Calculated properties

InN / DFT (r2SCAN) / mean atomic volume 16 Å³ per atom [observed: volume = 15.39 Å³/atom (diffraction)]
BaCu2GeSe4 (space group I222) / DFT (LDA) / formation enthalpy -0.7 eV/atom
AlAsO4 (space group #216) / hybrid DFT (HSE06) (remark: doubtful) / direction-averaged hole mass mh (harmonic mean) 1.724 mₑ
CdPb3S4 (space group #160), at 0.5 gigapascals / optB86b-vdW / mean atomic volume 31 Å³ per atom
Fr4K2I5Br (space group C2/m) / r2SCAN+D3(BJ) / me* 0.34 mₑ
ScZrCoZn (space group #99), [001]–[100] shear strain: +1.5% / DFT-PBEsol (remark: without LO-TO splitting) / highest optical phonon frequency at Γ 239 cm⁻¹
Ta2AlC (space group #160), in the unit cell of V2AlC / vdW-DF3-opt2 / average DOS within approximately ±0.2 eV of the Fermi level 0.245 states/eV per atom / Fermi velocity averaged over the Fermi surface 6.907 10⁵ m/s
tetragonal SiS2 (space group I-42d) / HSE06+D3(BJ) / calculated energy band gap 4.0 eV
Tl3NbO4 (space group #44), at 6 gigapascals / DFT (r2SCAN) (remark: without LO-TO splitting) / highest optical phonon frequency at Γ 857 cm⁻¹
K2TeBr4I2 (space group #87), (001)-plane biaxial strain: +3% / DFT-PBEsol / static dielectric constant κ 10
AlCo3Ge2 (space group #191) / HSE03 / net magnetization 0.2 μB/atom
MnP-type NiSi (space group Pnma), +2% biaxial strain in the (100) plane / rSCAN / average DOS within approximately ±0.2 eV of the Fermi level 0.261 states/eV per atom
W2TaMo3 (space group #10) / hybrid DFT (HSE06) / calculated energy band gap 0.0 eV
Ge2MnSe4 (space group #166), at 2 gigapascals / r2SCAN+rVV10 (remark: without LO-TO splitting) / highest optical phonon frequency at Γ 265 cm⁻¹
I-Cu2WS4 (space group #121) / DFT (LDA) / calculated Eg (direct) 1.678 eV
LaNiAs (space group #109) / SevenNet-0 (machine-learned potential) / lowest optical phonon frequency at Γ (imaginary shown as negative) 61.55 cm⁻¹
CsSbSTe (space group #160) / DFT-PBEsol / static dielectric constant κ 50
Na3AsS4 (space group #217) / DFT (LDA) / mean atomic volume 20 Å³ per atom
NiAl7 (space group Fm-3m) / EAM (force field) / lowest optical phonon frequency at Γ (imaginary shown as negative) 115.2 cm⁻¹
Rb2Zn2OSe2 (space group C2/m), +2% uniaxial strain along [100], other dimensions held / DFT (LDA) / calculated energy band gap 1.7 eV
PbGe (space group #12), at 2 gigapascals / TM / average DOS within approximately ±0.2 eV of the Fermi level 0.134 states/eV per atom
CaGa2SiN4 (space group I-42m), at 3 GPa / HSE03 / calculated Eg (direct) 3.311 eV
MoVTe4 (space group #187) / hybrid DFT (HSE06) / largest on-site spin moment 1.483 Bohr magnetons
SiO2 (space group P21/c), +1.5% biaxial strain in the (100) plane / hybrid DFT (HSE06) / calculated energy band gap 7.4 eV [observed: unstrained SiO2 (phase not stated): band gap = 9.0 eV (300 K)]